crystal  space group  system  functional  result  expt.
orthorhombic Y$_{2}$InGaGe  Pmc2$_{1}$  (031)-oriented surface  DFT-r2SCAN  surface energy 1.1 J/m2  -
orthorhombic HfPdSi  Pnma  (210)-oriented surface  DFT-r2SCAN  adsorption energy of H by r2SCAN -0.61 eV; adsorption energy of CO by r2SCAN -1.54 eV; adsorption energy of H less that of CO by r2SCAN 0.93 eV  -
rhombohedral Zn$_{3}$BeS$_{4}$  R3m  -  r2SCAN+rVV10  flatness of the equilibrium shape 1; mean surface energy of the equilibrium shape 0.659 J/m²  -
tetragonal VAu$_{4}$  I4/m  -  DFT-r2SCAN  volume 17 Å³/atom  -
orthorhombic SmPdGa  Pnma  -  DFT-r2SCAN  energy of formation -0.9 eV/atom  -
monoclinic SiSe$_{2}$  P2$_{1}$/c  -  r2SCAN+rVV10  volume 27 Å³/atom  SiSe2 (Ibam): volume 28.25 Å³/atom (diffraction)
cubic Mn$_{3}$Fe$_{8}$Si$_{5}$  Pm$\bar{3}$m  -  DFT-r2SCAN  net moment 0.0 μB/atom  -
CuPt-ordered Ga$_{2}$AsP  -  -  DFT-r2SCAN  net moment 0.0 μB/atom  -